Task: estimate the DFT (PBEsol) result for In3PAsSb (space group Cm).
Answer: G_H 25.78 GPa, Hill Young's modulus E_H 66.65 GPa, isotropic Poisson ratio (VRH) 0.293, H_V (empirical estimate) 3.892 GPa, polycrystalline P-wave velocity 4.028 km s⁻¹ and transverse sound velocity v_t of the polycrystalline aggregate 2.180 km s⁻¹

Task: estimate the MACE-MPA-0 (machine-learned potential) result for BaLaHf2O6 (space group P4/mmm).
Answer: formation energy -3.45 eV/atom

Q: What does r2SCAN+D3(BJ)-ATM give for NaAgIn2S2Te2 (space group C2)?
A: The calculated minimum direct band gap is 1.376 eV.

Task: estimate the r2SCAN+D3(BJ) result for Sn2O3 (space group C2/m) (biaxially strained by +1% in the (001) plane) (remark: without LO-TO splitting).
Answer: ω_max(Γ) 685 cm^-1

Task: estimate the TPSSh result for GaAlB2P4 (space group Cm).
Answer: calculated E_g 1.26 eV

Task: estimate the HSE06+D3(BJ) result for Ga2NP (space group Cm).
Answer: average volume per atom 15.2 Å³/atom

Experimentally, SrZn5 (Pnma) has a volume of 19.59 Å³/atom (diffraction).
Q: What does HISS give for SrZn5 (space group P6/mmm)?
A: The average volume per atom is 18.8 Å³/atom.

Task: estimate the hybrid DFT (HSE06) result for Cs4H4TeS3 (space group Cm) (in the unit cell of Rb4H4TeS3).
Answer: calculated minimum direct band gap 2.083 eV

Q: What does DFT (PBEsol) give for La2Rh4FeNiB2 (space group I4/mmm) (remark: without LO-TO splitting)?
A: The ω_max(Γ) is 627 cm^-1.

Task: estimate the SevenNet-l3i5 (machine-learned potential) result for TmSc2O4I (space group P4/mmm).
Answer: min. optical phonon freq. at Γ (imag. as negative) -35.45 cm^-1

Q: What does revTPSS give for CuHg2BS4 (space group I-4) (remark: doubtful: it includes the strain energy of another functional's geometry)?
A: The formation energy is -0.16 eV/atom.

When BP (F-43m) is measured, the volume is 11.68 Å³/atom (diffraction).
Q: What does PET-OMat-S (machine-learned potential) give for zinc-blende BP (space group F-43m)?
A: The average volume per atom is 11.7 Å³/atom.

Task: estimate the B3PW91 result for MgTiN2 (space group R-3m).
Answer: average volume per atom 9.7 Å³/atom

As measured, unstrained SnO2 (cassiterite, P42/mnm) has a static permittivity of 13 (natural mineral, dielectric-liquid separation method).
Task: estimate the DFT (PBEsol) result for alpha-PbO2-type SnO2 (space group Pbcn) (applied [010]–[100] shear of +3.6%) (remark: doubtful).
Answer: static k value 13.2

Task: estimate the DFT (LDA) result for TaNb5N6 (space group P-6m2).
Answer: density of states N(E) averaged over approximately E_F ± 0.4 eV 0.223 states/eV per atom

Q: What does r2SCAN+SOC give for BaSr2CaTe4 (space group P2/m) (+1% biaxial strain in the (100) plane)?
A: The calculated E_g is 1.78 eV.